First-principles data

Compound; Space group; System; Method; Remark; Result; observed
Al2 In1 N4 Sc1; P2/m; at 2 GPa; GGA-PBEsol; -; volume 10.0 Å³ per atom; -
KMgPCl6; P312; +3.6% biaxial strain in the (10-10) plane, other dimensions held; GGA-PBEsol; -; "lowest optical phonon at the zone centre (negative if imaginary) 51.02 cm⁻¹; mean electronic relative permittivity 3.111; long-wavelength refractive index (mean over directions) 1.764"; -
Cu4 Sn1 Te4; I4̄2m; -; GGA-PBEsol; -; "elastic constant C33 92.01 GPa; elastic constant C44 18.05 GPa; Poisson's ratio (Hill average) 0.369; longitudinal speed of sound in a polycrystal 3.369 km/s; transverse speed of sound in a polycrystal 1.536 km/s; elastic Debye temperature 179.0 K"; -
Cu3 P1 S4; I4̄2m; -; GW (G0W0@PBEsol); -; theoretical band gap 1.66 eV; -
orthorhombic Cu2GeSe3; Imm2; -0.5% biaxial strain in the (001) plane; GGA-PBEsol; -; volume 21.1 Å³ per atom; unstrained Cu2GeSe3 (Cc): volume = 21.48 Å³/atom (293 K, diffraction)
CoInSb; F-43m; -; GGA-PBEsol; -; volume 19.0 Å³ per atom; -
YNi2P2; P-3m1; -; r²SCAN; -; "resistivity from phonons at 300 K (in the basal plane) 17.40 μΩ cm; resistivity from phonons at 300 K (along c) 22.16 μΩ cm; electron-phonon coupling constant λ 0.346; electrons' mean free path at 300 K 6.869 nm"; -
Br3 Cs1 In1; Imm2; -1.5% biaxial strain in the (001) plane; r²SCAN; without LO-TO splitting; highest zone-center phonon frequency 232 cm⁻¹; -